Crystal, Space group, Theory, Bulk modulus B0 [GPa], experiment
ZrZn₁₅Sn₁₆Sb₁₆P₁₆, P1, r2SCAN+rVV10, 60, -
ordered ZnSe₀.₇₅S₀.₂₅, P4̄3m, r2SCAN+rVV10, 71, -
Cu3O2, R-3m, r2SCAN, 56, -
OsSn, P2₁3, r2SCAN, 188, -
alpha-quartz germanium dioxide, P3₁21, r2SCAN, 41, bulk modulus = 35 GPa (quartz)
cuprite (cuprous oxide), -, r2SCAN, 127, bulk modulus = 105 GPa
CsAgSe₄, P2₁2₁2₁, r2SCAN+rVV10, 18, -
TiPd₁₅B₈, Cm, r2SCAN, 180, -
Nb (niobium), -, PBEsol, 184, bulk modulus = 170.3 GPa (bcc)
RbIO₄ (rubidium periodate), I4₁/a, r2SCAN, 23, -
PrAsO3, P21/m, r2SCAN, 113, -
Pd4Sn, Cmmm, r2SCAN, 146, -
Li2Mo3S4, P1, r2SCAN+rVV10, 78, -
D022 niobium trialuminide, -, r2SCAN, 137, -
Y₂OS₂, P2₁/c, r2SCAN, 96, -
SiO2, I-42d, r2SCAN, 26, "SiO2 (P42/mnm): bulk modulus = 300 GPa (polycrystal, ultrasonic velocities and Archimedes density)"
Zr₄PdGa, I422, r2SCAN, 120, -
PdSiSe3, C2/m, r2SCAN+rVV10, 26, -
Mg2GeSiN4, I-4, r2SCAN, 175, -
elpasolite Rb₂NaYF₆, -, r2SCAN, 41, -
Cs2NbSeBr5, I4mm, r2SCAN+rVV10, 16, -
LiSr₄Si₄N₈F, P4nc, r2SCAN, 132, -
FeCo₃Ni₃, R3m, r2SCAN, 212, -
HfAl₂Ge, I4̄m2, r2SCAN+rVV10, 115, -
SrSn3Te4, P4/mmm, r2SCAN+rVV10, 41, -
WIr₂, Pnma, r2SCAN, 370, -
Zr₃V₃C, Fd3̄m, r2SCAN, 110, -
CoRu₇, P6̄m2, r2SCAN, 313, -
Mg₇RuBe₈Si₁₆P₃₂, P1, r2SCAN, 89, -
Fe₃NiSi, P2₁3, r2SCAN, 186, -
Mn₂Fe₃Ge, P6₃/mmc, r2SCAN, 123, -
Sc₃PS₂, Immm, r2SCAN, 103, -